DFT results

DFT-LDA predicts that half-Heusler NiZnSb has a volume of 16.1 Å³ per atom.

DFT (PBEsol) predicts that Ti2MnSn in Fm-3m, no. 225 (remark: doubtful) has a density of 7.195 g/cm^3, an average nearest-neighbor distance ⟨dNN⟩ of 2.723 angstrom, a lattice parameter along the a axis of 6.288 angstrom and an average distance from the Ti site to its 8 nearest neighbors of 2.723 angstrom.

PET-OMat-S (machine-learned potential) predicts that trinickel boride (Ni3B) in Pnma, no. 62 (uniaxial strain ε = +2.4% along [010]) has a volume of 9.5 Å³ per atom. When unstrained Ni3B (Pnma) is measured, the volume is 9.48 Å³/atom (293 K, diffraction).

r2SCAN meta-GGA gives TiVC2 in R-3m, no. 166 (+2% (11-20) biaxial strain) a c-axis length of 14.99 angstrom, a density of 5.212 g/cm^3, an average nearest-neighbor distance ⟨dNN⟩ of 2.115 angstrom, a shortest center-to-vertex distance in the Ti coordination polyhedron of 2.158 angstrom, a longest Ti bond length in the first coordination shell of 2.186 angstrom and a strain perpendicular to the (11-20) plane of -0.973 %.

SevenNet-0 (machine-learned potential) predicts that anhydrous cadmium sulfate (CdSO4) in Cmcm, no. 63 has a volume of 12.8 Å³ per atom. When CdSO4 (Pmn21) is measured, the volume is 12.12 Å³/atom (diffraction).

DFT (PBEsol) predicts that cubic perovskite barium zirconium oxide (R3m symmetry prior to optimization) has a volume of 14.6 Å³ per atom. In the lab, it shows a volume of 14.73 Å³/atom (diffraction).

LAK predicts that ordered InP0.25As0.75 in R3m, no. 160 has an electron band mass of 0.06 m_0.

MACE-MPA-0 (machine-learned potential) gives ordered In0.4Ga0.6Sb in R3m, no. 160 a volume of 32.3 Å³ per atom.

MACE-MPA-0 (machine-learned potential) predicts that SrBaNb2O6 in Fm-3m has a volume of 13.9 Å³ per atom.

PET-OMat-S (machine-learned potential) predicts that Ta2NbC3 in P-62c, no. 190 has a lowest optical phonon frequency at Γ (imaginary shown as negative) of 117.2 cm^-1.

DFT (PBEsol) predicts that YScGaN3 in P3m1, no. 156 (uniaxial [11-20] strain of +2%, laterally clamped) (remark: doubtful) has an electron band mass of 0.35 m_0.

SevenNet-l3i5+D3(BJ) (machine-learned potential) predicts that ScCu2GaO4 in P-3m1, no. 164 has an E_f of -1.84 eV/atom.

DFT (PBEsol) predicts that TiNb7N8 in P2/m, no. 10 has an average distance from the Ti site to its 6 nearest neighbors of 2.124 angstrom.

HSE06@PBE predicts that SnSiGeO6 in P2 has a calculated E_gap of 4.56 eV.

PW91 predicts that ordered HgS0.5Te0.5 in P3m1, no. 156 (uniaxial strain ε = +2% along [0001]) has a volume of 32.1 Å³ per atom.

DFT (PBEsol) gives ordered Ta0.5Nb0.5P in Imm2, no. 44 (remark: doubtful: the k-mesh, or the interpolation on it, may be too coarse) a lowest optical phonon frequency at Γ (imaginary shown as negative) of 162.2 cm^-1.

DFT (PBEsol) predicts that FePtNi2 in Pmm2, no. 25 (uniaxial strain ε = -0.75% along [100]) has a longest Fe bond length in the first coordination shell of 2.654 angstrom and a mean lateral strain ε_lat of 0.278 %.

DFT (PBE) gives Cu4SiCO6 in C2, no. 5 a shortest center-to-vertex distance in the C coordination polyhedron of 1.277 angstrom and a longest C bond length in the first coordination shell of 1.329 angstrom.

DFT (PBEsol) gives Pb2BiAsO6 in P4/mmm an E_f of -0.98 eV/atom.

DFT-LDA gives NiPtAu2 in P-6m2 an E_f of 0.12 eV/atom.

GFN1-xTB (tight binding) predicts that Ti4O5 in I4/m, no. 87 (under an applied pressure of 3 GPa) has a volume of 9.8 Å³ per atom.

DFT (PBEsol) predicts that rock-salt strontium monoselenide (+1% (001) biaxial strain) has a static dielectric constant of 11.8. When unstrained SrSe (Fm-3m) is measured, the static permittivity is 8.5.

revPBE+D3(BJ) gives MgHg2SnO5 in P3m1, no. 156 a DOS within ~0.2 eV of EF of 0.461 states/eV per atom.

DFT (PBEsol) gives GeSi2 in C2/m (-3% biaxial strain in the (001) plane) a lowest optical phonon frequency at Γ (imaginary shown as negative) of 89.66 cm^-1.

DFT (PBEsol) predicts that Ti2SiGe in P-6m2 (-1.6% biaxial strain in the (0001) plane) has an average band velocity magnitude at EF of 2.852 10⁵ m/s, an E_strained − E_unstrained of 2.866 meV per atom and an avg. in-plane stress (+ = tension) of -1.304 GPa.

mBJ gives BaSnTi2O6 in Amm2, no. 38 a hole eff. mass (directional harmonic avg.) of 2.082 m_0.

LAK gives ordered TlGeBr1.5I1.5 in Cm, no. 8 a hole eff. mass (directional harmonic avg.) of 0.053 m_0.

DFT (PBEsol) predicts that Pd2AgLi in Fm-3m, no. 225 (with the lattice vectors of Pd2AgCu) (remark: without LO-TO splitting) has a maximum zone-center phonon frequency (no LO-TO splitting) of 347 cm^-1.

PBE+D3(BJ) predicts that ordered In0.75Ga0.25Se in P3m1, no. 156 (+1% (0001) biaxial strain) has a volume of 28.6 Å³ per atom.

DFT (PBEsol) predicts that NiCuAl3 in P3m1 has a volume of 14.0 Å³ per atom.

rigid-ion Morse (force field) predicts that MgCoO2 in Ama2, no. 40 has a lowest optical phonon frequency at Γ (imaginary shown as negative) of 62.01 cm^-1.

PET-OMAD-S (machine-learned potential) predicts that α-bismuth(III) fluoride has a lowest optical phonon frequency at Γ (imaginary shown as negative) of -139.4 cm^-1.